## Cd3SeTe2 (C222)
DFT-LDA results
mean atomic volume: 28.1 Å³/atom

## barium yttrium silver oxide (Ba2YAgO4) (P4/mmm)
HSEsol results
mean atomic volume: 19.5 Å³/atom

## face-centered cubic Au, +1.2% uniaxial strain along [110]
DFT-LDA results
mean atomic volume: 16.9 Å³/atom
expt.: unstrained Au (Fm-3m): volume = 16.88 Å³/atom (293 K, diffraction)

## hafnium magnesium carbide (Hf2MgC) (Cmcm)
DFT (PBEsol) results
mean atomic volume: 17.3 Å³/atom

## Ta2WMo6 (C2/m), -2% uniaxial strain along [001]
DFT (PBEsol) results
mean atomic volume: 15.7 Å³/atom

## Ni2SSe (P42/mcm)
WC results
mean atomic volume: 16.9 Å³/atom

## Cs2AgBiBr6 double perovskite
DFT-LDA results
mean atomic volume: 33.3 Å³/atom

## Tl2MnGeTe4 (I-42m)
HSE06 hybrid DFT results
mean atomic volume: 32.3 Å³/atom
expt.: volume = 30.70 Å³/atom (175 K, diffraction)

## Ta7Au6 (R-3m)
EAM (force field) results
mean atomic volume: 18.6 Å³/atom

## Nb-Pt compound NbPt (P4/nmm)
SevenNet-l3i5 (machine-learned potential) results
mean atomic volume: 17.0 Å³/atom

## sodium erbium oxide (NaErO2) (I41/amd)
r2SCAN meta-GGA results
mean atomic volume: 13.2 Å³/atom
expt.: NaErO2 (C2/c): volume = 13.46 Å³/atom (diffraction)

## W-Cr compound WCr10 (C2/m)
HSE06 hybrid DFT results
mean atomic volume: 11.6 Å³/atom

## K2HgSiTe4 (I-42m), +1.5% uniaxial strain along [001]
PBE0 results
mean atomic volume: 34.2 Å³/atom

## Hg5S3Se2 (Cm), +2.4% uniaxial strain along [010]
r2SCAN meta-GGA results
mean atomic volume: 27.7 Å³/atom

## Ag2TaPO6 (C2/m)
r2SCAN meta-GGA results
mean atomic volume: 13.3 Å³/atom

## Ni-Pt-Ag-Cu compound NiPtAg4Cu10 (Pm), +3% uniaxial strain along [001]
SevenNet-l3i5 (machine-learned potential) results
mean atomic volume: 13.9 Å³/atom

## Ni-Cu compound NiCu (Pm-3m)
CHGNet 0.3.0 (machine-learned potential) results
mean atomic volume: 11.2 Å³/atom

## TaCoNiGa (P4/nmm)
DFT (PBEsol) results
mean atomic volume: 12.8 Å³/atom

## NaBaAgHfS4 (P-42c)
r2SCAN meta-GGA results
mean atomic volume: 25.8 Å³/atom

## Ni-Ag compound NiAg3 (P4/nmm)
PET-OMat-S (machine-learned potential) results
mean atomic volume: 16.0 Å³/atom

## AlB4N5 (I-4), -3% uniaxial strain along [001]
DFT (PBEsol) results
mean atomic volume: 6.6 Å³/atom

## strontium lead oxide (SrPbO3) (R-3c)
AM05 results
mean atomic volume: 14.9 Å³/atom
expt.: SrPbO3 (Pnma): volume = 14.54 Å³/atom (diffraction)

## Ag2HfSO6 (Fm-3m), at 2.5 GPa
HSE06 hybrid DFT results
mean atomic volume: 10.2 Å³/atom

## Cd3Be2Se4Te (Imm2)
HSE06 hybrid DFT results
mean atomic volume: 24.5 Å³/atom

## Ta5C4N (R-3m)
OFR2 results
mean atomic volume: 11.0 Å³/atom

## LaScPtNiZn4 (Amm2)
r2SCAN+rVV10 results
mean atomic volume: 17.6 Å³/atom

## potassium molybdenum fluoride (K2MoF6) (P-3m1)
DFT (PBEsol) results
mean atomic volume: 15.0 Å³/atom

## C4H3BrN2 (P21/c)
PET-MAD-S 1.6+D3(BJ) (machine-learned potential) results
mean atomic volume: 12.1 Å³/atom
expt.: volume = 12.61 Å³/atom (193 K, diffraction)

## Pu-Mn compound PuMn2 (P63/mmc)
DFT-LDA results
remark: doubtful
mean atomic volume: 13.5 Å³/atom
expt.: PuMn2 (Fd-3m): volume = 16.14 Å³/atom (diffraction)

## Sr-Pd-Al compound Sr2Pd2Al (Fdd2), +1% biaxial strain in the (001) plane
PET-OMat-S (machine-learned potential) results
mean atomic volume: 25.4 Å³/atom
expt.: unstrained Sr2Pd2Al (Fdd2): volume = 24.52 Å³/atom (293 K, diffraction)

## manganese iridium cobalt germanide (MnIrCoGe) (F-43m)
r2SCAN meta-GGA results
mean atomic volume: 13.0 Å³/atom

## titanium nickel germanide (TiNi6Ge) (P4/mmm)
rMS-RPBEl results
mean atomic volume: 11.3 Å³/atom